Computed values

Compound  Symmetry  System  Method  Remark  Result  measured
double perovskite LiLa2RuO6  -  +2% uniaxial strain along [100], other dimensions held  r2SCAN  -  highest spin moment of any atom 2.025 μB; ΔE vs. the undeformed cell 2.771 meV per atom; uniaxial stress (tension positive) 4.029 GPa  unstrained LiLa2RuO6 (P21/c): ordered moment = 2.2 μB (powder, for Ru, neutron diffraction)
monoclinic CrSeBr  C2/m, #12  -  TPSSh  -  highest spin moment of any atom 3.143 μB  -
monoclinic MnIn2S2Se2  C2, #5  spins up-up-down  LDA+U  -  highest spin moment of any atom 4.212 μB; energy relative to the solution from a ferromagnetic initial guess -3.664 meV per Mn atom  -
trigonal LaIrBiO6  P-31c, #163  -  HSE06  -  highest spin moment of any atom 0.749 μB  -
tetragonal K2NiF4  I4/mmm, #139  -  LDA  not the ground state  highest spin moment of any atom 1.572 μB  ordered moment = 2 μB (K2NiF4 type, for Ni)
orthorhombic CsRbNiBr5  Imm2, #44  -  HSE06  -  highest spin moment of any atom 1.113 μB  -
KU2Se6  Immm  -  HISS  -  highest spin moment of any atom 1.921 μB  -
orthorhombic CrRuP  Pnma, #62  at 2.5 GPa  LMBJ  -  highest spin moment of any atom 2.661 μB  -
orthorhombic MgV2O5  Cmcm, #63  -  PBEsol  -  highest spin moment of any atom 0.984 μB  -
CdCoAl4O8  F-43m  -  PBEsol  -  highest spin moment of any atom 2.445 μB  -
orthorhombic Cd2FeHgTe4  Pmm2, #25  +2.25% uniaxial strain along [010], other dimensions held  BEEF-vdW  -  highest spin moment of any atom 3.233 μB  -
cubic Sr2FeTaO6  Fm-3m, #225  -  r2SCAN+SOC  -  highest spin moment of any atom 4.139 μB; maximum on-site orbital magnetic moment (absolute value) 0.013 μB  -
Mn2Mo3Pt2Ni3  P4/mmm  +2% biaxial strain in the (110) plane, other dimensions held  PBEsol  doubtful: a reported test of magnetic order or of stability may not show what is said of it  highest spin moment of any atom 3.481 μB  -
In2PbFeCl6  R-3  -2.4% uniaxial strain along [11-20], other dimensions held  r2SCAN  -  highest spin moment of any atom 3.443 μB  -
Sr2FeMoO6  P4/mmm  -  HSE06  doubtful  highest spin moment of any atom 4.169 μB  -
monoclinic KRuO3  P21/c, #14  -  r2SCAN+D3(BJ)-ATM  -  highest spin moment of any atom 0.484 μB  -